DFT results

crystal & space group & system & measured & method & remark & result \\
\hline
Hf2TiNb2N5 & Immm, no. 71 & - & - & DFT-PBE & - & volume per atom 11 Å^3/atom \\
gamma-Nb4N3 & I4/mmm, no. 139 & +0.75% biaxial strain parallel to (110) & - & DFT-PBE & - & volume per atom 12 Å^3/atom \\
AlSb2PTe5 & P-3m1, no. 164 & ordered P-3m1 structure with 33% unlike-atom pairs & - & DFT (LDA) & - & average DOS within approximately ±0.4 eV of the Fermi level 0.385 states/eV per atom \\
h-BN-type MgO & - & P = 12 GPa & MgO (Fm-3m) at ambient pressure: volume 9.44 Å³/atom (diffraction) & DFT-PBEsol & - & volume per atom 10 Å^3/atom \\
CuZn & P4/mmm, no. 123 & - & - & PET-OMAD-S (machine-learned potential) & - & E − E(CuPt-type) -26.71 meV per atom \\
CuAlO2 & P3m1, no. 156 & - & - & PBE+D3(BJ) & doubtful: it includes the strain energy of another functional's geometry & E_form -1.6 eV atom⁻¹ \\
CSi3 & P3m1, no. 156 & - & - & PET-OMAD-S (machine-learned potential) & - & volume per atom 14 Å^3/atom \\
Pb6C5Ge & P3m1 & - & - & DFT (LDA) & - & average DOS within approximately ±0.4 eV of the Fermi level 0.226 states/eV per atom \\
InAlAsP & Pm, no. 6 & - & - & DFT-PBE & - & mean distance between the phosphorus site and the 4 closest atoms 2.500 angstrom \\
wurtzite ZnO & P63mc, no. 186 & uniaxial strain ε = +1.5% along [11-20] & - & DFT-PBE & - & lowest optical phonon frequency at Γ (imaginary shown as negative) 88.33 1/cm \\
Y3Sc2InSb6 & P3m1, no. 156 & - & - & DFT (LDA) & doubtful: it includes the strain energy of another functional's geometry & E_form -0.9 eV atom⁻¹ \\
CsCl-type AgCl & - & - & AgCl (Fm-3m): volume 21.33 Å³/atom (diffraction) & GFN1-xTB (tight binding) & - & volume per atom 19 Å^3/atom \\
Ti2Pt2SiGe & P-4m2, no. 115 & - & - & PET-OMAD-S (machine-learned potential) & without LO-TO splitting & highest phonon wavenumber at q = 0 (without LO–TO splitting) 341 1/cm \\
Mn3InC & Pm-3m, no. 221 & - & - & AM05 & - & average DOS within approximately ±0.2 eV of the Fermi level 0.847 states/eV per atom; spin polarization around the Fermi energy -36.05 %; highest spin moment of any atom 1.254 μ_B \\
SiO2 & I-4m2, no. 119 & - & SiO2 (P3221): volume 12.55 Å³/atom (diffraction) & DFT-PBEsol & - & volume per atom 21 Å^3/atom \\
Li6CoBi2 & P-62m & - & - & DFT-PBEsol & - & E_form -0.1 eV atom⁻¹ \\